| crystal | space group | system | theory | remark | result | expt. |
|---|---|---|---|---|---|---|
| AlGa2Ag3Se6 | I-4 | tin at the gallium position (site 2 of 3), 1/4 substitution | SCAN+rVV10 | doubtful: the moment doesn't fit the electron count, so bands are partly filled on this k-mesh | calculated width of the largest electronic gap close to EF 0.350 eV; calculated HOMO-LUMO gap 0.000 eV | - |
| HfVW2O10 | Cm | - | PET-OMat-S (machine-learned potential) | doubtful: the cell and its end members may not have kept one structure | enthalpy of mixing ΔH_mix from the Cm end members VWO5 and HfWO5 -5.760 meV/atom | - |
| Hf2ZrS4Se2 | P-3m1 | neutral Se vacancy, 36-atom cell | DFT-LDA | doubtful: the moment doesn't fit the electron count, so bands are partly filled on this k-mesh | net spin magnetic moment per cell 1.519 μB; maximum atom-resolved spin moment 0.374 μB | - |
| TiPt2Ni2Si3 | P2 | - | DFT (PBEsol) | - | D(E) averaged from about 0.4 eV below to about 0.4 eV above EF 0.550 states/eV per atom | - |
| titanium dioxide-II | Pbcn | tin at the titanium position, 1/8 substitution | GFN1-xTB (tight binding) | - | calculated width of the largest electronic gap close to EF 2.014 eV; calculated HOMO-LUMO gap 2.014 eV | TiO2 (Pbcn): optical gap 3.18 eV (nanostructure, roughly, taken as an indirect gap, at an unstated temperature, by EELS and diffuse reflectance, on a nanocrystalline powder) |
| silicon monoselenide | C2/m | - | vdW-DF2 | - | volume 28.5 A^3/atom | - |
| (010) Sn2In2Ag5 surface | P-1 | t_film = 10.1 Å | optPBE-vdW | - | work function φ 4.21 eV | - |
| Rh5V3 | Amm2 | neutral missing vanadium atom (site 1 of 3), 32-atom host supercell, Rh-rich regime | DFT (PBEsol) | - | formation enthalpy 1.96 eV | - |